DFT results

Crystal; Space group; Case; observed; Theory; Result
cubic HfAuGa; F-43m; -; -; DFT (LDA); "hole mass (harmonic mean over directions) 0.779 m_e; shear modulus (Hill average) 59.08 GPa; Young's modulus (Hill average) 156.6 GPa; elastic constant C11 201.8 GPa; elastic constant C12 122.7 GPa"
orthorhombic SnSi5C6; C222; -; -; r²SCAN+rVV10; hole mass (harmonic mean over directions) 0.498 m_e
tetragonal CsNaHgO2; I4mm; -; -; hybrid DFT (HSE06); calculated band gap 3.08 eV
CaNb2O6; C2/m; -0.5% biaxial strain in the (001) plane; unstrained CaNb2O6 (Pbcn): volume = 12.41 Å³/atom (diffraction); BEEF-vdW; volume 14.2 Å³ per atom